Simulation summary

DFT-LDA predicts that AgCdAlTe₃ in Cm, #8 (biaxial ε∥ = +1.6%, (001) plane) has an electron effective mass of 0.07 m_e.
WC gives NaAgTlPO₄ in I-4, #82 (using the KNaTlPO₄ cell parameters) an electron effective mass of 0.64 m_e.
r2SCAN+rVV10 gives C₁₀H₇Sb₃ in P-1, #2 (remark: doubtful) an electron effective mass of 0.62 m_e.
DFT (PBEsol) gives Mg₃Hg₂S₅ in I-4m2, #119 an electron effective mass of 0.18 m_e.
r2SCAN+D3(BJ) gives C₁₆H₄Br₄N₄ in P-1, #2 (+3.6% equibiaxial strain in (100), other strain components zero) (remark: doubtful) an electron effective mass of 2.67 m_e.
MVS predicts that HgTl₂PbBr₄ in C2/m, #12 (biaxial ε∥ = -1.5%, (100) plane) has an electron effective mass of 0.34 m_e.
LAK predicts that Cs2ScI5 in P4/mmm (-1.5% uniaxial strain along [001]) (remark: doubtful) has an electron effective mass of 2.59 m_e.
SCC-DFTB+LJ (tight binding) gives C₄H₆ in C2/m, #12 (biaxial ε∥ = -2.25%, (001) plane) (remark: doubtful) an electron effective mass of 3.66 m_e.
DFT (r2SCAN) predicts that digallium pentatelluride (Ga₂Te₅) in I4/m, #87 (uniaxial strain ε = +3% along [100]) (remark: doubtful) has an electron effective mass of 0.21 m_e.
rVV10 predicts that GeBi2Te4 in R-3m (-3.6% uniaxial strain along [11-20], other dimensions held) (remark: doubtful) has an electron effective mass of 0.12 m_e.
hybrid DFT (HSE06) gives Ga₃AlPSb₃ in Pmm2, #25 an electron effective mass of 0.15 m_e.
hybrid DFT (HSE06) gives LiScSe₂ in P3m1, #156 an electron effective mass of 0.82 m_e.
DFT (r2SCAN) predicts that CaGe₂S₃ in I4/mmm, #139 has an electron effective mass of 0.16 m_e.
vdW-DF-cx gives InGaP₂ in P3m1, #156 an electron effective mass of 0.09 m_e. Experimentally, InGaP2 (alloy, F-43m) has an electron mass of 0.092 m_e (film, optically detected cyclotron resonance).
HSE03 predicts that CuFeBr₂I₂ in P1, #1 (biaxial ε∥ = -1%, (001) plane) has an electron effective mass of 6.77 m_e.
DFT (PBEsol) predicts that CaS₂O₅ in C2/c, #15 (using the CaSe₂O₅ cell parameters) has an electron effective mass of 2.06 m_e.